Computed values

r²SCAN predicts that ordered FeTe0.5Se0.5S in Pm, No. 6 (at 4 GPa) has a computed energy band gap of 0.00 eV.
r²SCAN predicts that KBaBi in F-43m has a ΔE_f of -0.89 eV/atom.
MGGAC predicts that KAu2P in I-42d, No. 122 (+1.5% biaxial strain in the (001) plane, other dimensions held) has an electron effective mass of 0.19 m_0.
r²SCAN predicts that ordered Ti2Ru3BiSb0.5As0.5 in Cm, No. 8 (-3% biaxial strain in the (001) plane) has an E_strain of 31.79 meV per atom and an average of the two in-plane principal stresses (tension taken as positive) of -10.10 GPa.
r²SCAN predicts that Ti4CoCu in P4/mmm, No. 123 (+1% biaxial strain in the (110) plane, other dimensions held) has a density of states within about 0.2 eV of the Fermi energy of 0.622 states/eV per atom, an electron spin polarization in an energy window around E_F of 4.03 %, a maximum atom-resolved spin moment of 1.207 μ_B, an E_strain of 2.455 meV per atom and an average of the two in-plane principal stresses (tension taken as positive) of 2.915 GPa.
HSE06 gives ordered Mg0.2Cd0.8O in I4/m, No. 87 a computed lowest direct bandgap of 2.555 eV.
SOGGA predicts that ZrNbZn6 in Amm2, No. 38 has a density of states within about 0.4 eV of the Fermi energy of 0.518 states/eV per atom.
RS-DDH predicts that C6H7N3O3 in P2_1/c, No. 14 (+1.6% biaxial strain in the (001) plane) has a computed energy band gap of 5.85 eV.
GGA-PBEsol gives CrRu3Co2 in Amm2, No. 38 a computed energy band gap of 0.00 eV.
WC predicts that KIrS2 in P-3m1 has an electron effective mass of 0.42 m_0.
GGA-PBEsol predicts that Rb2Sb2OSe3 in P1 has an arithmetic mean of the Voigt and Reuss shear moduli of 5.64 GPa, a Hill-averaged Young's modulus of 14.60 GPa, a Poisson's ratio (Voigt–Reuss–Hill average) of 0.295, an isotropic aggregate V_P of 2.142 km/s and a polycrystalline transverse sound velocity of 1.155 km/s.
PBEsol+DMFT predicts that Si2HfVN4 in R3m, No. 160 has a computed energy band gap of 0.00 eV.
MACE-MPA-0 (machine-learned potential) predicts that TaFeAgO6 in P312, No. 149 has an elastic constant C44 of 11.89 GPa, a Poisson's ratio (Voigt–Reuss–Hill average) of 0.429, an isotropic aggregate V_P of 4.167 km/s, a polycrystalline transverse sound velocity of 1.471 km/s and an elastic-constant Debye temperature T_D of 216.8 K.
evGW0@r2SCAN gives Ti2SnPtS8 in P3m1, No. 156 (-1.6% biaxial strain in the (0001) plane) a computed energy band gap of 1.16 eV.
GGA-PBEsol gives ordered Cs0.5K0.5CaP in P4mm, No. 99 a m_h* (harmonic average over directions) of 0.695 m_0, an arithmetic mean of the Voigt and Reuss shear moduli of 9.20 GPa, a Hill-averaged Young's modulus of 24.58 GPa, an elastic constant C11 of 51.15 GPa and an elastic constant C12 of 6.73 GPa.
rev-vdW-DF2 predicts that NaAs4N3O6 in P6/mmm, No. 191 has a k at 193 nm of 1.494.
r²SCAN gives karrooite (magnesium dititanate) (remark: doubtful) an electron effective mass of 1.89 m_0.
rigid-ion Morse (force field) gives MnGeO3 (manganese metagermanate) in R32, No. 155 (remark: not the ground state; without LO-TO splitting) an ω_max(Γ) of 847 cm-1.
MACE-MPA-0 (machine-learned potential) predicts that Y4Pd3Pt in P4/mmm, No. 123 has a ΔE_f of -0.97 eV/atom.
PET-OMat-S+D3(BJ) (machine-learned potential) gives COS (carbonyl sulphide) in R3m, No. 160 (at 2 GPa) a cell volume per atom of 17.8 Å³/atom.
r2SCAN+rVV10 predicts that ZrNb2WSe8 in Pmm2, No. 25 (on the lattice of VNb2WSe8) has a density of states within about 0.4 eV of the Fermi energy of 0.504 states/eV per atom.
HSE06+D3(BJ) predicts that BiSeI (bismuth selenide iodide) in P2_1/m, No. 11 (+1% biaxial strain in the (100) plane, other dimensions held) has a computed lowest direct bandgap of 2.136 eV. Experiment gives BiSeI (Pnma) a smallest direct gap of 1.39 eV (film, room-temperature photoluminescence peak).
GGA-PBEsol predicts that MnCoPd2Ni8 in P-1, No. 2 (+1.6% biaxial strain in the (001) plane) has a net spin moment of 0.90 Bohr magnetons per atom.
GGA-PBEsol predicts that VNi6Ge6 in P6/mmm, No. 191 (on the lattice of HfNi6Ge6) has a bulk modulus of 147 GPa.